Simulation summary

Crystal & Space group & Case & measured & Functional & Result \\
\hline
TiSi$_{3}$O$_{8}$ & C2/m & with the lattice vectors of GeSi$_{3}$O$_{8}$ & - & DFT-PBEsol & lowest optical phonon at the zone centre (negative if imaginary) 131.3 cm⁻¹; mean electronic relative permittivity 4.530; long-wavelength refractive index (mean over directions) 2.128 \\
rock-salt tin antimonide & - & - & SnSb (rhombohedral, incommensurately modulated superlattice, R-3m): Debye temperature 208 K (calorimetric, specific heat) & DFT (LDA) & elastic constant C44 17.76 GPa; Poisson's ratio (Hill average) 0.291; longitudinal speed of sound in a polycrystal 3.816 km/s; transverse speed of sound in a polycrystal 2.071 km/s; elastic Debye temperature 226.5 K \\